DFT results

| crystal | symmetry | case | theory | result | experimental value |
|---|---|---|---|---|---|
| LuC3O6H3 | R3m | - | vdW-DF-C09 | formation enthalpy -1.52 eV/atom | - |
| zinc-blende aluminum arsenide | F-43m | (001)-plane biaxial strain: -1.5% | PET-OMat-S (machine-learned potential) | cell volume per atom 23.2 Å3/atom | unstrained AlAs (F-43m): volume 22.67 Å³/atom (diffraction) |